Comparing methods with experiment: volume

### TmCo3B2 (P6/mmm)
| source | value | notes |
|---|---|---|
| DFT (r2SCAN) | 10.49 Å³/atom | calculated |
| DFT-PBE | 10.69 Å³/atom | calculated |
| measured | 10.85 Å³/atom | diffraction |

### Sr2YbNbO6 (P21/c)
| source | value | notes |
|---|---|---|
| DFT (LDA) | 13.24 Å³/atom | calculated |
| PBE0 | 13.78 Å³/atom | calculated |
| hybrid DFT (HSE06) | 13.79 Å³/atom | calculated |
| DFT (r2SCAN) | 13.83 Å³/atom | calculated |
| r2SCAN+D3 | 13.7 Å³/atom | calculated |
| measured | 13.83 Å³/atom | 295 K, diffraction |

### TbAl3(BO3)4 (R32)
| source | value | notes |
|---|---|---|
| DFT (r2SCAN) | 9.01 Å³/atom | calculated |
| DFT-PBE | 9.28 Å³/atom | calculated |
| measured | 9.06 Å³/atom | 100 K, diffraction |

### K3ZnH5 (I4/mcm)
| source | value | notes |
|---|---|---|
| DFT-PBEsol | 16.48 Å³/atom | calculated |
| DFT (r2SCAN) | 17.21 Å³/atom | calculated |
| DFT-PBE | 17.85 Å³/atom | calculated |
| r2SCAN+D3(BJ) | 16.63 Å³/atom | calculated |
| hybrid DFT (HSE06) | 17.62 Å³/atom | calculated |
| measured | 17.83 Å³/atom | diffraction |